Computed values

K1 Nb2 O6 Ta2 (001) surface (P4/mmm, No. 123)
functional: r2SCAN
molecular CH4 adsorption energy (DFT, r2SCAN): -0.18 eV

B2 Nb1 W1 (Amm2, No. 38)
functional: RPA on RPBE's orbitals, for r2SCAN's lowest face
E_surf (RPA): 3.11 J m⁻²

Ba1 Pt2 Sb1 Sn1 (100) surface (P21/m, No. 11)
functional: RPBE
energy of adsorption of CO (GGA-RPBE): -1.057 eV

Pd2 Sc1 (Fddd, No. 70)
functional: r2SCAN
net magnetic moment μ: 0.00 Bohr magnetons per atom

Ir1 La1 Si3 (100) surface (I4mm, No. 107)
functional: r2SCAN
E_surf: 1.30 J m⁻²

Tl2HgSiSe4 (I-42m)
functional: r2SCAN+rVV10
net magnetic moment μ: 0.00 Bohr magnetons per atom

Sr6Ge2O (P21/c)
functional: r2SCAN+rVV10
computed Eg: 0.48 eV

AgAlSnSe4 (I-4)
functional: r2SCAN
net magnetic moment μ: 0.00 Bohr magnetons per atom

Ir1 Ni1 O6 Sr2 (I4/m, No. 87), neutral O-site vacancy
functional: r2SCAN
net magnetic moment of the vacancy supercell relative to the pristine supercell: 0.56 μB

Ni3 Zn1 (110) surface (Pm-3m, No. 221)
functional: r2SCAN
work function Φ: 4.39 eV

chalcopyrite ZnSnP2 (I-42d)
functional: derived from a search for surface states (r2SCAN)
remark: may differ on a face or cut of like energy
bulk bandgap retention at the surface with a semilocal functional: 68 %

Co8 Ni3 (C2/m, No. 12), double counting: fixed, kelvin: 600
functional: r2SCAN+DMFT at 600 K with a fixed double counting, paramagnetic
Eg (DMFT, paramagnetic): 0.0 eV

Hf2Ti3Ge4 (P21/c)
functional: r2SCAN+rVV10
shear modulus: 96 GPa
Young's modulus (Y): 236 GPa

CrSi23O48 (C2)
functional: r2SCAN
remark: the magnetic order is undecided
maximum magnetic moment on an individual atom: 1.48 μB
magnetization: 0.03 T
lowest energy among non-FM spin configurations, referenced to FM: 0.0 meV per magnetic atom

Cd1 In4 S1 Sb4 (Cm, No. 8)
functional: r2SCAN+rVV10
shear modulus: 21 GPa
Young's modulus (Y): 55 GPa

Co2 K6 O7 (10-2) surface (P21/c, No. 14)
functional: r2SCAN+U
E_ads (H2O, metal/metalloid ion site): -1.21 eV
E_ads (NH3, metal/metalloid ion site): -0.71 eV
E_ads(H2O) − E_ads(NH3) on a metal or metalloid ion: -0.50 eV

Ge3 Sc4 (I-43d, No. 220)
functional: r2SCAN+rVV10
elongation ratio of the Wulff shape: 1
degree of flatness of the equilibrium particle shape: 1
mean specific surface energy of the Wulff polyhedron: 1.639 J m⁻²
nanoparticle formation energy (size 5 nm): -0.699 eV/atom
ECS sphericity: 0.98

Ag1 K1 S3 Zr1 (P21/m, No. 11)
functional: DD-r2SCANH with spin-orbit coupling
computed Eg: 2.05 eV

Cu2BeSnS4 (I-42m)
functional: HSE06
V/N: 18.5 Å³/atom

Al2 Nb1 Ti3 (11-20) surface (P-3m1, No. 164)
functional: the study of adsorption in HSE06+D4 (starting from r2SCAN's structures)
ΔE_Cl* (HSE06+D4): -2.88 eV

K1 Sb1 Se2 (P-1, No. 2)
functional: DD-RSH-CAM with spin-orbit coupling
computed Eg: 2.38 eV

grattarolaite (Fe3O3(PO4))
functional: r2SCAN
V/N: 11.5 Å³/atom
experimental value: volume = 11.54 Å³/atom (diffraction)

As1 Mg2 N3 (Cmc21, No. 36), Cu interstitial defect
functional: r2SCAN, against HSE06's band edges
donor CTL below the CB minimum: 0.84 eV
energy of the defect's acceptor level (E_VBM = 0): 3.26 eV
depth of the defect's deepest level from the nearer band edge: 0.84 eV

IrB2 (Pmmn), dilute Hf solute
functional: r2SCAN
Hf solution enthalpy: -1.28 eV
heat of solution of hafnium at its solubility limit: 1.93 eV
V(cell with one Hf solute) − V(pristine cell): 3.8 Å^3

Ag1 Pd5 S8 (100) surface (F-43m, No. 216)
functional: r2SCAN
E_surf: 0.59 J m⁻²

Hg1 O16 Zn15 (Cm, No. 8)
functional: r2SCANh
computed Eg: 1.74 eV

F44 Pa4 Sr7 W1 (P1, No. 1)
functional: r2SCAN
bulk modulus B: 28 GPa

MgZr2N3 (Pnma), interstitial F
functional: r2SCAN
binding energy Eb of one inserted F atom: 0.94 eV
excess volume of the cell with one added F atom over the pristine cell: 11.2 Å^3
net cell magnetic moment change ΔM for one added F atom: 0.00 μB

In1 Ir7 (Fm-3m, No. 225)
functional: r2SCAN
theoretical density: 20.57 g/cm3
formation energy ΔEcp relative to the most competing phases: 62 meV per atom
cohesive energy per atom: 6.50 eV/atom
DOS(EF): 0.65 per eV per atom

Tl9SmTe6 (I4/m)
functional: HSE06
remark: 4f levels left out
computed minimum direct band gap: 1.08 eV

P1 Pd12 Y4 (Im-3m, No. 229)
functional: r2SCAN
shear modulus: 39 GPa
Young's modulus (Y): 106 GPa

Bi6 O36 Sc1 Y17 (120) surface (P1, No. 1)
functional: r2SCAN
remark: may be polar
E_surf: 1.09 J m⁻²